[DFT-HSE06] zinc tantalate (ZnTa2O6) (space group P42/mnm), S_{O} (site 1 of 2), 4.17% S doping: a = 4.775 angstrom, c-axis lattice parameter = 9.337 angstrom, ⟨d_NN⟩ (dopant site, 3-fold coordination) = 2.351 angstrom, atomic volume change ΔΩ/Ω_0 = 2.923 %
[DFT-r2SCAN] Al8CuPtRh2 (space group C222), Co_{Cu}, substituted fraction x = 1/4 (remark: doubtful: the cells may differ in a second way, such as a distortion that only some of them made, so their differences needn't come from the stated change): a = 5.395 angstrom, unit cell dimension b = 8.480 angstrom, c-axis lattice parameter = 8.451 angstrom, ⟨d_NN⟩ (dopant site, 10-fold coordination) = 2.531 angstrom, atomic volume change ΔΩ/Ω_0 = 3.989 %
[DFT-PBEsol] GaIn6Sb7 (space group P1): a = 4.574 angstrom, unit cell dimension b = 10.21 angstrom, c-axis lattice parameter = 11.19 angstrom
[DFT-PBEsol] HfN8Nb2Ti5 (space group I4/mmm), Fe_{Ti} (site 1 of 2), 10% Fe doping: a = 6.073 angstrom, c-axis lattice parameter = 8.589 angstrom, ⟨d_NN⟩ (dopant site, 6-fold coordination) = 2.176 angstrom, atomic volume change ΔΩ/Ω_0 = -0.086 %
[DFT-PBEsol] CoCu2Sc3 (space group Cmmm): a = 4.522 angstrom, unit cell dimension b = 13.44 angstrom, c-axis lattice parameter = 3.132 angstrom, theoretical density = 5.600 g/cc, mean nearest-neighbour (NN) spacing = 2.694 angstrom, shortest nearest-neighbor distance = 2.650 angstrom
[DFT-HSE06] Rb2SiH5F (space group I4mm): a = 5.800 angstrom, c-axis lattice parameter = 8.352 angstrom, theoretical density = 2.636 g/cc, mean nearest-neighbour (NN) spacing = 1.903 angstrom, shortest nearest-neighbor distance = 1.582 angstrom
[DFT-HSE06] CoRb2S2 (space group Ibam), Sr_{Rb}, substituted fraction x = 1/12 (remark: not the ground state): a = 6.941 angstrom, unit cell dimension b = 13.10 angstrom, c-axis lattice parameter = 6.253 angstrom, ⟨d_NN⟩ (dopant site, 10-fold coordination) = 3.369 angstrom, atomic volume change ΔΩ/Ω_0 = -2.532 %
[DFT-r2SCAN] AlCr3Nb2 (space group R-3m), In_{Al}, substituted fraction x = 1/4: a = 4.834 angstrom, c-axis lattice parameter = 12.79 angstrom, ⟨d_NN⟩ (dopant site, 12-fold coordination) = 2.747 angstrom, atomic volume change ΔΩ/Ω_0 = 1.844 %
[DFT-r2SCAN] SnTa3 (space group P4/mmm), Bi_{Sn}, substituted fraction x = 1/8: a = 4.430 angstrom, c-axis lattice parameter = 3.797 angstrom, ⟨d_NN⟩ (dopant site, 12-fold coordination) = 3.012 angstrom, atomic volume change ΔΩ/Ω_0 = 0.543 %
[DFT-r2SCAN] Hf3S4Se6Ti2, Ga_{Ti} (next to 1 S and 5 Se) in a sheet, substituted fraction x = 1/4: a = 3.632 angstrom, unit cell dimension b = 15.94 angstrom, vertical distance between the top and bottom atoms = 3.427 angstrom, areal strain based on area per atom = 0.168 %
[DFT-r2SCAN] AsGa3P2 (space group Pmn21): a = 3.905 angstrom, unit cell dimension b = 11.73 angstrom, c-axis lattice parameter = 5.514 angstrom
[DFT-HSE06] Cs2PoI6 (space group Fm-3m): a = 12.09 angstrom, theoretical density = 4.642 g/cc, mean nearest-neighbour (NN) spacing = 3.278 angstrom, shortest nearest-neighbor distance = 2.992 angstrom; vs observed: a = 11.79 Å (diffraction)